Compound; Space group; Case; Theory; Remark; Result; measured
B2 CoAl; Pm-3m; on the lattice of CoFe; GGA-PBE; -; "N(E) within ~0.2 eV of EF 0.440 states/eV per atom; mean Fermi velocity ⟨vF⟩ 3.062 10⁵ m/s; maximum atom-resolved spin moment 0.000 μB"; -
TiTaC₂; R-3m; -; r²SCAN; without LO-TO splitting; highest phonon wavenumber at q = 0 (without LO–TO splitting) 732 1/cm; -
MoSSe; P-6m2; -; rev-vdW-DF2; -; mean atomic volume 19.3 Å³ per atom; -
WP; P-6m2; -; GGA-PBE; -; mean atomic volume 14.6 Å³ per atom; WP (Pnma): volume 14.39 Å³/atom (diffraction)
CrHf₄NbN₆; P-3m1; +2.4% uniaxial strain along [0001]; GGA-PBEsol; -; "N(E) within ~0.4 eV of EF 0.318 states/eV per atom; degree of spin polarisation around EF -6.05 %; maximum atom-resolved spin moment 2.010 μB; σ (uniaxial, tension positive) 6.401 GPa"; -
Ag₂HgSiO₄; Pc; +1.6% uniaxial strain along [010], other dimensions held; GGA-PBEsol; -; "average nearest-neighbor distance ⟨dNN⟩ 1.885 angstrom; shortest bond length from Hg to its first coordination sphere 2.245 angstrom; maximum first-shell bond length around mercury 2.398 angstrom"; -
spinel MnGa₂O₄; -; +3% uniaxial strain along [110], other dimensions held; GGA-PBEsol; -; calculated band gap Eg 0.82 eV; -
TaNbO₅; Pmc2₁; -; HSE06@PBE; -; calculated smallest valence-to-conduction band gap at the same k-point 4.554 eV; -
L12 TiPd3; Pm-3m; on the lattice of FePd3; GGA-PBEsol; -; mean Fermi velocity ⟨vF⟩ 2.682 10⁵ m/s; -
ilmenite ZnSnO₃; -; +1% biaxial strain in the (0001) plane; rigid-ion Morse (force field); -; lowest optical phonon frequency at Γ (imaginary shown as negative) 121.5 1/cm; -
BeNi; Pm-3m; +0.8% biaxial strain in the (001) plane; GGA-PBEsol; -; mean atomic volume 8.7 Å³ per atom; -
Pt₂PAsSe₆; Cm; -; rev-vdW-DF2; -; "crystal density 7.097 g/cm³; average nearest-neighbor distance ⟨dNN⟩ 2.430 angstrom; lattice parameter a 6.468 angstrom; lattice parameter b 11.24 angstrom; c-axis length 6.612 angstrom; β (conventional cell) 109.2 degrees"; -
W₂TiMoSe₈; Pmm2; -; PBE+D3(BJ); -; mean atomic volume 20.0 Å³ per atom; -
GeSi4C4Sn; Imm2; -; GGA-PBE; -; mean atomic volume 13.1 Å³ per atom; -
MoGeSi; Cmcm; +3.38% shear strain between [100] and [010]; GGA-PBEsol; -; calculated band gap Eg 0.00 eV; -
HfNiGeSi; Pmn2₁; -2.4% biaxial strain in the (010) plane; GGA-PBEsol; -; mean atomic volume 14.3 Å³ per atom; -
β-Li₃PO₄; -; +1.5% biaxial strain in the (100) plane; GGA-PBE; -; "strain energy per atom 1.462 meV/atom; mean in-plane stress σ∥ (positive = tensile) 1.957 GPa"; -
MgGe₂ZrO₅; P3m1; +0.75% biaxial strain in the (0001) plane; r2SCAN+rVV10; -; mean atomic volume 15.2 Å³ per atom; -
4H-Ge; P6₃/mmc; -1% biaxial strain in the (0001) plane; r²SCAN; -; lowest optical phonon frequency at Γ (imaginary shown as negative) 52.15 1/cm; -
W₃SeO₁₂; Pmmm; -; GGA-PBEsol; -; mean atomic volume 13.0 Å³ per atom; -
WMoS₄; -; sheet; GGA-PBE; -; CBM depth below vacuum 4.18 eV; -
CuGaS2; Ama2; -; WC; -; heat of formation -0.62 eV per atom; -
Ge₃Si₁₃; Cm; +2% uniaxial strain along [100]; GGA-PBE; -; "directionally averaged hole effective mass (harmonic mean) 0.182 m₀; strain energy per atom 4.374 meV/atom; σ (uniaxial, tension positive) 3.274 GPa"; -
AgCuAl; R3m; -; GGA-PBE; -; heat of formation -0.04 eV per atom; -
WNb; P21/m; -; r²SCAN; -; "N(E) within ~0.2 eV of EF 0.626 states/eV per atom; mean Fermi velocity ⟨vF⟩ 6.438 10⁵ m/s"; -
Pb₃Se₂Te; C2/c; -; GGA-PBE; -; "lattice parameter a 7.754 angstrom; lattice parameter b 13.47 angstrom; c-axis length 7.761 angstrom; crystal density 7.886 g/cm³; average nearest-neighbor distance ⟨dNN⟩ 3.117 angstrom; β (conventional cell) 109.5 degrees"; -
Er₂VC₂; Pnma; -; GGA-PBE; -; mean atomic volume 16.1 Å³ per atom; -
KLaCo₂O₆; P4/mmm; -; MACE-MPA-0 (machine-learned potential); -; "elastic stiffness constant C44 82.68 GPa; ν_VRH 0.332; polycrystalline longitudinal sound velocity 5.968 km s⁻¹; speed of sound (shear waves, polycrystal) 2.991 km s⁻¹; Debye temperature ΘD from the average sound velocity 441.9 K"; -
K₂Te₃; Pnma; +1.2% shear strain between [010] and [001]; PBE0; -; calculated band gap Eg 2.08 eV; -
Mo₃ReS₈; Imm2; +2% biaxial strain in the (010) plane, other dimensions held; GFN1-xTB (tight binding); -; calculated band gap Eg 0.00 eV; -
B₂NAs; P-6m2; on the lattice of B2NP; rev-vdW-DF2; -; "average nearest-neighbor distance ⟨dNN⟩ 1.687 angstrom; mean bond length between the As site and its 3 nearest neighbours 1.687 angstrom"; -
ZnAl₆SnN₈; Pm; -1.5% uniaxial strain along [010]; GGA-PBE; -; calculated band gap Eg 2.17 eV; -